Simulation summary

formula	symmetry	system	lab value	theory	result
Li6LaAs3	No. 186	-	-	HSE	calculated electronic band gap 0.75 eV
Ga9B4	No. 12	NSP calculation	-	r²SCAN	calculated electronic band gap 0.00 eV
Fe2PdSb6	No. 14	-	-	r²SCAN	average volume per atom 21.6 Å^3/atom
Mg6Ni3Fe2O12	No. 12	-	-	r2SCAN+U	largest site-resolved magnetic moment 3.97 μB; magnetization 0.00 T; energy change from FM to the most stable non-FM ordering -142 meV per magnetic atom
Al6O8(O2)	No. 12	-	-	r²SCAN	total magnetic moment per atom 0.00 μ_B/atom
Tl2Ti4O9	No. 12	-	-	HSE	calculated electronic band gap 3.82 eV
Ge4Se3S	P-1	-	GeS0.25Se0.75 (alloy, Pnma): band gap 1.27 eV (nanostructure, diffuse reflectance)	HSE	calculated smallest valence-to-conduction band separation at the same k-point 1.45 eV; calculated E_g (with SOC) 1.43 eV
NiPd7	No. 225	double counting: fixed, bands: r2scan, kelvin: 600	-	r2SCAN+DMFT at 600 K with a fixed double counting	magnetic-ion contribution to the states at the poorer edge of the DMFT gap (0 if there is no gap or a wide band sets it) 0.00 %
PbMg2O4	No. 62	-	-	r²SCAN	average volume per atom 11.9 Å^3/atom
Ga4O3	No. 166	-	-	r²SCAN	average volume per atom 14.8 Å^3/atom
Mn2Ru2Al	No. 139	-	-	r²SCAN	density 8.34 g/cm^3; formation energy ΔE_cp relative to the most competing phases 49 meV per atom; E_coh 4.89 eV atom⁻¹; total DOS at the Fermi energy 0.62 per eV per atom
Rb2Pt3TiI6Cl6	No. 2	-	-	r²SCAN	total magnetic moment per atom 0.00 μ_B/atom
Li3FeN2	Ibam	-	-	r²SCAN	total magnetic moment per atom 0.17 μ_B/atom
WOs	No. 187	-	-	r²SCAN	average volume per atom 14.9 Å^3/atom
Li3IrH6	P-31m	-	-	HSE	calculated electronic band gap 4.80 eV
Ta2ON2	Ibca	-	-	r²SCAN	heat of formation -1.48 eV atom⁻¹
BiSb2Se5	No. 13	-	-	r2SCAN+rVV10	calculated electronic band gap 0.00 eV
Ru3GaGe2	No. 123	-	-	r²SCAN	average volume per atom 13.5 Å^3/atom
Sc2SnO2	No. 139	-	-	r²SCAN	bulk modulus K 80 GPa
Mn2Ga3	No. 83	-	-	r²SCAN	heat of formation -0.18 eV atom⁻¹
Ti2NbO5	C2/m	-	-	r2SCAN+U	largest site-resolved magnetic moment 0.59 μB; magnetization 0.00 T; energy change from FM to the most stable non-FM ordering -8 meV per magnetic atom
W5O12	P213	-	-	r2SCAN+U	total magnetic moment per atom 0.00 μ_B/atom
SbF3	No. 40	-	volume 16.76 Å³/atom (diffraction)	r²SCAN	average volume per atom 16.4 Å^3/atom
Ga3Br5	No. 12	-	-	r2SCAN+rVV10	average volume per atom 32.0 Å^3/atom
K3Ag3As2	No. 166	-	-	r2SCAN+rVV10	heat of formation -0.42 eV atom⁻¹
Mg3SnO5	No. 63	-	-	r²SCAN	heat of formation -2.50 eV atom⁻¹
Fe3Ge2	No. 187	-	-	r²SCAN	average volume per atom 13.8 Å^3/atom
FeIn2SiSe6	No. 5	-	-	r2SCAN+rVV10	density 4.96 g/cm^3; formation energy ΔE_cp relative to the most competing phases 31 meV per atom; E_coh 3.66 eV atom⁻¹
alpha-MoSi2	No. 139	(103) facet	MoSi2 (I4/mmm): work function 4.73 eV	r²SCAN	work function Φ 4.59 eV
InAlNbSe5	No. 186	-	-	r2SCAN+rVV10	density 5.30 g/cm^3; formation energy ΔE_cp relative to the most competing phases 99 meV per atom; E_coh 4.14 eV atom⁻¹; total DOS at the Fermi energy 0.11 per eV per atom
CuGaGeP3	P-1	-	-	r2SCAN+rVV10	density 4.39 g/cm^3; formation energy ΔE_cp relative to the most competing phases 56 meV per atom; E_coh 3.86 eV atom⁻¹; total DOS at the Fermi energy 0.06 per eV per atom
NaCu2O2	No. 12	-	-	r2SCAN+U	calculated smallest valence-to-conduction band separation at the same k-point 1.75 eV